At the DFT-PBEsol level, C11b Cr₂Al in I4/mmm, no. 139 (uniaxial [100] strain of +2%, laterally clamped) shows a density of states within about 0.2 eV of the Fermi level of 0.866 states/eV per atom, a mean Fermi velocity of 2.676 10⁵ m/s, an energy relative to the unstrained cell of 5.345 meV/atom and a uniaxial stress, positive in tension of 6.820 GPa.
At the DFT (r2SCAN) level, the scandium zirconium nitride ScZr₂N₃ in Immm, no. 71 shows a density of states within about 0.2 eV of the Fermi level of 0.258 states/eV per atom, a Drude plasma energy (mean over directions) of 6.988 eV and a resistivity times mean free path, ρλ (mean over directions) of 9.546 10⁻¹⁶ Ω m².
According to DFT-PBEsol, intermetallic OsBi₂ in Pnnm, no. 58 (remark: without LO-TO splitting) has a highest zone-center phonon of 178 cm-1.
According to SG4, ordered Rb₀.₅Na₀.₅MgAs in P4mm, no. 99 has a lowest optical phonon at the zone centre (negative if imaginary) of 76.33 cm⁻¹.
According to hybrid DFT (HSE06), ordered BaS₀.₅Se₀.₅ in R3̄m, no. 166 (uniaxial [0001] strain of -2.4%, laterally clamped) has a theoretical smallest direct gap of 3.106 eV, an energy relative to the unstrained cell of 4.325 meV/atom and a uniaxial stress, positive in tension of -1.593 GPa.
According to PET-OMAD-S+D3(BJ) (machine-learned potential), N₃SO₂F in Cc, no. 9 (under 1 GPa pressure) (remark: without LO-TO splitting) has a highest zone-center phonon of 2294 cm-1.
According to hybrid DFT (HSE06), intermetallic Zr₂AgAuZn₂ in P6̄m2, no. 187 has a bulk modulus of 114 GPa.
At the BLYP level, ordered Sc₀.₅In₀.₅N in I4₁/amd, no. 141 (under 5 GPa pressure) shows a theoretical band gap of 1.6 eV.
According to DFT-PBEsol, Mg2Zn2S3Te in Amm2 has a transverse speed of sound in a polycrystal of 2.432 km/s and an elastic Debye temperature of 285.4 K.
According to PBEsol+DMFT, intermetallic MnIn in Pm3̄m, no. 221 (remark: not the ground state) has a largest lasting moment of a d shell in the paramagnet of 3.430 μB and a largest instantaneous moment of a d shell of 3.578 μB.
At the hybrid DFT (HSE06) level, ordered K₀.₅Na₀.₅TlO in Cm, no. 8 shows an electron effective mass of 0.41 m_e.
According to DFT (r2SCAN), ordered Ba₀.₅Ca₀.₅SO₄ in R3̄, no. 148 has a theoretical band gap of 6.9 eV.
According to Tersoff (force field), the zinc oxide ZnO in P6₃mc, no. 186 (biaxial ε_∥ = -1%, (112̄0) plane) has a lowest optical phonon at the zone centre (negative if imaginary) of 41.82 cm⁻¹.
According to hybrid DFT (HSE06), ordered Sc₀.₅Al₀.₅N in P4/mmm, no. 123 (biaxial ε_∥ = -1.2%, (001) plane) has a theoretical band gap of 1.8 eV.
When unstrained CuNbO3 (C2/m) is measured, the volume is 13.54 Å³/atom (diffraction). According to PET-MAD-S 1.6 (machine-learned potential), the copper niobium oxide CuNbO₃ in C2/m, no. 12 (biaxial ε_∥ = +3%, (100) plane) has a volume of 14 Å³/atom.
At the HSE03 level, Hf₂ZrS₄Te₂ in P3m1, no. 156 (under 4 GPa pressure) shows a theoretical band gap of 0.0 eV.